DFT results

Experiment gives NdGa (Cmcm) a = 4.435, b = 11.23, c = 4.182 Å (diffraction, on the paper's own axes).
Task: estimate the GGA-PBE result for CrB-type NdGa.
Answer: lattice constant a 4.542 Å, b 11.32 Å, c-axis lattice parameter 4.189 Å, mass per unit volume 6.601 g/cm^3, average nearest-neighbor distance 2.911 Å and minimum first-shell distance around Ga 2.632 Å

Experiment gives GeBi2Te4 (trigonal, R-3m) a density of 7.512 g/cm³ (calculated from X-ray cell).
Task: estimate the rVV10 result for rhombohedral GeBi2Te4 (space group R3m).
Answer: lattice constant a 4.423 Å, c-axis lattice parameter 42.30 Å, mass per unit volume 6.958 g/cm^3, average nearest-neighbor distance 3.076 Å, minimum first-shell distance around Ge 2.908 Å and maximum distance from Ge to its first-shell neighbors 2.908 Å

Q: What does GGA-PBEsol give for monoclinic scandium indium aluminum nitride (Sc2InAl2N5) (space group C2/m) ((010) biaxial strain, ε = +0.5%)?
A: The lattice constant a is 10.16 Å, the b is 3.094 Å, the c-axis lattice parameter is 7.643 Å, the mass per unit volume is 5.218 g/cm^3, the average nearest-neighbor distance is 2.107 Å and the minimum first-shell distance around Sc is 2.128 Å.

Task: estimate the r2SCAN+D3(BJ) result for Mo3ReS4Se4 (space group Pm) (-1.2% biaxial strain in the (001) plane).
Answer: lattice constant a 5.532 Å, b 3.184 Å, c-axis lattice parameter 12.79 Å, mass per unit volume 6.767 g/cm^3, average nearest-neighbor distance 2.425 Å and minimum first-shell distance around Mo 2.388 Å

Task: estimate the r²SCAN result for Ta3Nb5N8 (space group P3m1).
Answer: lattice constant a 2.948 Å, c-axis lattice parameter 23.05 Å, mass per unit volume 10.71 g/cm^3 and average nearest-neighbor distance 2.227 Å

When SiO2 (C2221) is measured, a = 5.034, b = 8.755, c = 8.212 Å (diffraction, on the paper's own axes) and the density is 2.26 g/cm³ (α-tridymite).
Q: What does r²SCAN give for orthorhombic SiO2 (space group C2221)?
A: The lattice constant a is 4.942 Å, the b is 8.844 Å, the c-axis lattice parameter is 8.204 Å, the mass per unit volume is 2.226 g/cm^3, the average nearest-neighbor distance is 1.607 Å and the minimum first-shell distance around Si is 1.602 Å.

In experiments on Ga2O3 (alpha, R-3c) at ambient pressure, the density is 6.44 g/cm³. In experiments on Ga2O3 (corundum, R-3c) at ambient pressure, a = 4.982, c = 13.439 Å.
Q: What does GGA-PBEsol give for alpha-Ga2O3 (space group R-3c) (at 1.5 GPa)?
A: The lattice constant a is 4.988 Å, the c-axis lattice parameter is 13.40 Å, the mass per unit volume is 6.468 g/cm^3, the average nearest-neighbor distance is 1.925 Å, the minimum first-shell distance around O is 1.925 Å and the maximum distance from O to its first-shell neighbors is 2.072 Å.

Task: estimate the GGA-PBEsol result for orthorhombic cadmium mercury zinc selenide (CdHgZnSe3) (space group Imm2).
Answer: lattice constant a 4.193 Å, b 4.199 Å, c-axis lattice parameter 18.00 Å, mass per unit volume 6.447 g/cm^3 and average nearest-neighbor distance 2.551 Å

Q: What does PBE+D3(BJ) give for orthorhombic AlVAs2I2 (space group Amm2) (-3% [100] uniaxial strain)?
A: The lattice constant a is 11.82 Å, the b is 3.844 Å, the c-axis lattice parameter is 6.440 Å, the mass per unit volume is 5.465 g/cm^3, the average nearest-neighbor distance is 2.669 Å and the minimum first-shell distance around Al is 2.547 Å.

Q: What does GGA-PBEsol give for monoclinic Ga2AsN (space group Cm)?
A: The lattice constant a is 6.218 Å, the b is 10.68 Å, the c-axis lattice parameter is 5.832 Å, the mass per unit volume is 5.872 g/cm^3, the average nearest-neighbor distance is 2.085 Å and the β (conventional cell) is 90.08 degrees.

Q: What does GGA-PBEsol give for trigonal tantalum molybdenum chromium nitride (Ta3Mo2CrN6) (space group P3m1) ((0001) biaxial strain, ε = -0.5%)?
A: The lattice constant a is 2.835 Å, the c-axis lattice parameter is 16.93 Å, the mass per unit volume is 12.27 g/cm^3, the average nearest-neighbor distance is 2.145 Å, the minimum first-shell distance around Ta is 2.185 Å and the maximum distance from Ta to its first-shell neighbors is 2.205 Å.

Task: estimate the GGA-PBEsol result for monoclinic Pd2Ni2GeSi3 (space group Pm).
Answer: lattice constant a 5.394 Å, b 3.405 Å, c-axis lattice parameter 5.907 Å, mass per unit volume 7.456 g/cm^3, average nearest-neighbor distance 2.345 Å and β (conventional cell) 90.42 degrees